Q: What does BLYP give for filled skutterudite PrFe₄P₁₂?
A: The formation energy per atom is -0.43 eV per atom.

Task: estimate the PBE0 result for chalcopyrite lithium gallium telluride (I-42d).
Answer: calculated band gap 3.17 eV
As measured, it has a band gap of 2.41 eV.

Q: What does r2SCAN+rVV10, corrected for spin-orbit coupling give for antimony arsenide (R3m)?
A: The formation energy per atom is -0.01 eV per atom.

Task: estimate the LDA result for 3C-silicon carbide.
Answer: ω_max(Γ) with LO-TO splitting 973 cm^-1 and Γ-point LO phonon wavenumber 973 cm^-1
Experimentally, it has a zone-centre LO phonon of 970 cm⁻¹ (β).

Task: estimate the r2SCANh result for B2 ScRu (Pm-3m).
Answer: formation energy per atom -0.63 eV per atom
Measurements on it find a formation enthalpy of -89 kJ/mol (powder, direct synthesis calorimetry).

Q: What does r2SCANh give for Ca₃Al₂Si₃O₁₂ (Ia-3d)?
A: The calculated minimum direct band gap is 6.85 eV.

Task: estimate the HSE06+D3 result for zircon-type gadolinium vanadate.
Answer: single-crystal elastic constant C33 329 GPa, single-crystal elastic constant C44 47.6 GPa and single-crystal elastic constant C66 13.6 GPa

Q: What does PBE0 give for dimolybdenum nitride (I4₁/amd)?
A: The spin magnetic moment μS on the molybdenum atom is 0.00 Bohr magnetons.

Task: estimate the BEEF-vdW result for erbium chloride (C2/m).
Answer: unit-cell parameter a 6.892 angstrom, b-axis lattice constant 11.896 angstrom, lattice constant c 6.643 angstrom and β 110.31 deg

Q: What does LAK give for germanium?
A: The cell volume per atom is 24.2 Å³ per atom.
Measurements on Ge (Fd-3m) find a volume of 22.64 Å³/atom (298 K, diffraction).

Q: What does PBE give for cubic dysprosium oxide?
A: The formation energy per atom is -3.57 eV per atom.
In the lab, it shows a formation enthalpy of -1863.1 kJ/mol (298 K).

Q: What does rev-vdW-DF2 give for Rb (Im-3m)?
A: The cell volume per atom is 85.3 Å³ per atom.
When Rb (Im-3m) is measured, the volume is 88.23 Å³/atom (77 K, diffraction).

Task: estimate the HSEsol result for ZrIrSn (P-62c).
Answer: cell volume per atom 18.6 Å³ per atom
Experiment gives ZrIrSn (P-62m) a volume of 18.88 Å³/atom (diffraction).

Task: estimate the r2SCANh result for Mn4Nb2O9 (P-3c1).
Answer: cell volume per atom 11.5 Å³ per atom
As measured, it has a volume of 10.96 Å³/atom (diffraction).

Q: What does revPBE give for C14 TiCr₂ (P6₃/mmc)?
A: The single-crystal elastic constant C33 is 284 GPa, the single-crystal elastic constant C44 is 57.6 GPa and the single-crystal elastic constant C66 is 85.9 GPa.

Task: estimate the LDA result for Na₇Co₂O₆ (C2/c).
Answer: unit-cell parameter a 14.381 angstrom, b-axis lattice constant 5.579 angstrom, lattice constant c 10.276 angstrom and β 105.60 deg

Task: estimate the rev-vdW-DF2 result for SrCd2Sb2 (P-3m1).
Answer: unit-cell parameter a 4.751 angstrom and lattice constant c 7.791 angstrom
Experiment gives SrCd2Sb2 (P-3m1) a = 4.709, c = 7.822 Å (diffraction).

Task: estimate the r2SCAN result for gahnite (zinc aluminate).
Answer: static dielectric constant 8.4
Experiment gives it a static permittivity of 8.71 (spinel, ceramic, microwave frequency, spark plasma sintered).

Q: What does HSE06 give for rutile tin dioxide?
A: The calculated minimum direct band gap is 2.93 eV.
When it is measured, the band gap is 3.7 eV (rutile).

Q: What does r2SCAN give for marcasite-type ruthenium diantimonide?
A: The cell volume per atom is 21.6 Å³ per atom.
In experiments on RuSb2 (Pnnm), the volume is 21.05 Å³/atom (diffraction).

Task: estimate the revPBE+D3 result for dicalcium cuprate (Immm).
Answer: spin magnetic moment μS on the copper atom 0.26 Bohr magnetons
Measurements on it find an ordered moment of 0.09 μB (quasi one-dimensional corner-sharing Cu-O chain structure, single crystal, for Cu, zero-field muon spin relaxation).

Q: What does r2SCAN+D4 give for potassium ytterbium tungstate (C2/c)?
A: The unit-cell parameter a is 10.595 angstrom, the b-axis lattice constant is 10.239 angstrom, the lattice constant c is 7.472 angstrom and the β is 130.74 deg.

Task: estimate the BEEF-vdW result for cesium lithium sulfate (Pnma).
Answer: formation energy per atom -1.92 eV per atom

Task: estimate the r2SCAN0 result for CuSiO₃·H₂O dioptase.
Answer: cell volume per atom 9.8 Å³ per atom
In experiments on CuSiO3·H2O (R-3), the volume is 9.92 Å³/atom (diffraction).

Q: What does MACE-MPA-0 (a learned potential that was trained on PBE), at its own relaxed structure and not DFT's give for tistarite (titanium(III) oxide)?
A: The cell volume per atom is 10.6 Å³ per atom.
When Ti2O3 (R-3c) is measured, the volume is 10.44 Å³/atom (diffraction).

Q: What does r2SCANh give for CsCu₂I₃ (Cmcm) (geometry from r2SCAN plus rVV10 nonlocal correlation)?
A: The calculated minimum direct band gap is 3.15 eV.

Task: estimate the rev-vdW-DF2 result for skutterudite cobalt triphosphide.
Answer: formation energy per atom -0.55 eV per atom
In the lab, it shows a formation enthalpy of -65 kcal/mol (298 K).

Task: estimate the revPBE result for Ca2MgSi2O7 (P-421m).
Answer: static dielectric constant 13.6
As measured, it has a static permittivity of 11.83 (in the basal plane, two-terminal capacitance at 1 MHz).

Q: What does B3LYP give for Bi2O2Se (I4/mmm)?
A: The cell volume per atom is 19.4 Å³ per atom.
In the lab, it shows a volume of 18.49 Å³/atom (diffraction).

Q: What does HSEsol give for α-molybdenum disilicide?
A: The bulk modulus B is 239 GPa.
Experiment gives MoSi2 (I4/mmm) a bulk modulus of 193.5 GPa (tetragonal, sample density 6.041 g/cm3, about 97% dense).

Q: What does r2SCAN+D4 give for rock-salt lithium hydride?
A: The bulk modulus B is 36 GPa.
Experimentally, it has a bulk modulus of 33.1 GPa (0 K, adiabatic, 7Li isotope).

Q: What does vdW-DF-cx give for 1T-vanadium(II) chloride?
A: The formation energy per atom is -1.33 eV per atom.
In experiments on it, the formation enthalpy is -108 kcal/mol, or -1.561 eV/atom (298 K).